Comparing methods with experiment: Debye temperature

BaPt4Ge12 (Im-3): calculated: DFT (r2SCAN) 178 K; PBE, from the elastic constants 150 K | measured: 247 K (polycrystal, calorimetric, T^3 term of the normal-state heat capacity below 6 K); 209 K (polycrystal, calorimetric, T^3 term of low-temperature heat capacity)
BaCu2SnSe4 (Ama2): calculated: r2SCAN+rVV10 226 K | measured: 210 K (polycrystal, calorimetric, Cp/T against T^2); 219.4 K (polycrystal, calorimetric, T^3 term of low-temperature heat capacity)
perovskite RbMnF3 (Pm-3m): calculated: DFT (r2SCAN) 375 K; SevenNet-0 (machine-learned potential) 333.4 K; LDA+U 370.8 K | measured: 376.7 K (perovskite, 300 K, from elastic constants, Hill average of measured single-crystal constants, ultrasonic pulse); 375 K (300 K, from elastic constants)
As2O5 (P212121): calculated: DFT (r2SCAN) 464 K | measured: 240 K (calorimetric)
URu3B2 (P6/mmm): calculated: DFT (r2SCAN) 486 K | measured: 249 K (calorimetric, T^3 term of low-temperature specific heat)
NbAs (I41md): calculated: DFT (r2SCAN) 440.5 K; DFT-LDA 438.9 K; DFT (PBE) 413.7 K | measured: 450 K (Weyl semimetal phase, single crystal, calorimetric, thermal relaxation calorimetry)
tetragonal SrTiO3: calculated: DFT-LDA 653.2 K; DFT (r2SCAN) 647.2 K; DFT (PBEsol) 573 K | measured: 495 K (single crystal, calorimetric, relaxation calorimetry); 515 K (single crystal, calorimetric, relaxation calorimetry)
pyrochlore Cd2Re2O7: calculated: r2SCAN+rVV10 460 K; revPBE 419 K; DFT (r2SCAN) 460 K | measured: 458 K; 485 K (alpha-pyrochlore, calorimetric, from low-temperature heat capacity)
chalcopyrite CuGaS2: calculated: PET-OMAD-S (machine-learned potential) 348.3 K; DFT (PBEsol) 368 K; DFT (r2SCAN) 371.4 K | measured: 356 K (T to 0 K limit)
KC8 (Fddd): calculated: DFT (r2SCAN) 890 K | measured: 393.5 K (calorimetric, graphite intercalation compound); 234.8 K (calorimetric, from low-temperature T^3 term, low-temperature specific heat)
Gd3Ga5O12 garnet: calculated: DFT (PBEsol) 490 K; PBE0 513 K; DFT (r2SCAN) 508 K | measured: 512 K (garnet, single crystal, from elastic constants, from measured elastic constants, Brillouin scattering); 520 K; 515 K (garnet, from elastic constants)
WP2 (Cmc21): calculated: DFT (r2SCAN) 530 K | measured: 564 K (orthorhombic Cmc2_1, single crystal, calorimetric, heat capacity)